Simulation summary

| Crystal | Symmetry | Case | expt. | Method | Remark | Result |
|---|---|---|---|---|---|---|
| CrMo<sub>2</sub>N<sub>6</sub>Ti<sub>3</sub> | P-6 | - | - | SevenNet-0 (machine-learned potential) | - | average volume per atom 10.6 Å3/atom |
| GaHgRe<sub>2</sub> | P4/mmm | - | - | r²SCAN | - | E<sub>f</sub> 0.71 eV per atom |
| matlockite (PbFCl) | P4/nmm | at 6 GPa | - | GGA-PBEsol | without LO-TO splitting | maximum zone-center phonon frequency (no LO-TO splitting) 316 cm⁻¹ |
| Cd4SeTe3 | Pmm2 | - | - | r2SCAN+D3(BJ) | - | Debye temperature (elastic) 163.5 K |
| ordered PbSe<sub>0.5</sub>Te<sub>0.5</sub> | C2/m | - | - | GGA-PBEsol | - | lattice parameter a 14.73 Å; cell length b 4.435 Å; lattice parameter c 7.661 Å; theoretical density 8.366 g/cm³; average nearest-neighbor distance ⟨d<sub>NN</sub>⟩ 3.103 Å; conventional unit cell angle β 99.87 degrees |
| brownmillerite Ba<sub>2</sub>In<sub>2</sub>O<sub>5</sub> | - | +1% uniaxial strain along [100] | Ba2In2O5 (Ima2): optical gap 2.94 eV (at an unstated temperature, by diffuse reflectance spectroscopy, on a polycrystal) | HSE06@PBE | - | computed E<sub>g</sub> (direct) 2.238 eV |
| NiPt<sub>2</sub>Si<sub>6</sub> | P-3m1 | - | - | PET-OMat-S (machine-learned potential) | - | lowest optical phonon frequency at Γ (imaginary shown as negative) 15.23 cm⁻¹ |
| Al | Fm-3m | -3.6% biaxial strain in the (110) plane, other dimensions held | - | r²SCAN | doubtful: it includes the strain energy of another functional's geometry | strain energy E<sub>s</sub> 18.66 meV atom⁻¹ |
| TiW | Cmmm | -3% biaxial strain in the (001) plane, other dimensions held | - | EAM (force field) | - | strain energy E<sub>s</sub> 45.14 meV atom⁻¹; average in-plane normal stress (+ tensile, − compressive) -15.47 GPa |
| BInNP | P-6m2 | - | - | LDA | doubtful: it includes the strain energy of another functional's geometry | E<sub>f</sub> 2.07 eV per atom |
| ordered W<sub>0.75</sub>Mo<sub>0.25</sub>Ge<sub>0.75</sub>Si<sub>1.25</sub> | Cm | -1.6% uniaxial strain along [001] | - | GGA-PBE | - | first-shell W bond distance (max.) 2.721 Å; average transverse strain 0.243 % |
| Ge<sub>2</sub>Sc<sub>2</sub>Te<sub>5</sub> | P-3m1 | +2.4% biaxial strain in the (0001) plane | - | rVV10 | - | strain energy E<sub>s</sub> 8.153 meV atom⁻¹; average in-plane normal stress (+ tensile, − compressive) 1.772 GPa |
| Ga<sub>6</sub>GdNa | P4/mmm | - | - | MACE-MPA-0 (machine-learned potential) | - | E<sub>f</sub> -0.26 eV per atom |
| AsIMg<sub>2</sub> | R3m | - | - | PET-MAD-S 1.6 (machine-learned potential) | without LO-TO splitting | maximum zone-center phonon frequency (no LO-TO splitting) 358 cm⁻¹ |
| BaBiNiO4 | Pnma | - | - | PBE+U | - | magnetic moment per atom 0.00 Bohr magnetons per atom |
| ordered In<sub>0.5</sub>Al<sub>1.5</sub>BN<sub>3</sub> | Cm | - | - | r2SCAN+rVV10 | - | average volume per atom 11.6 Å3/atom |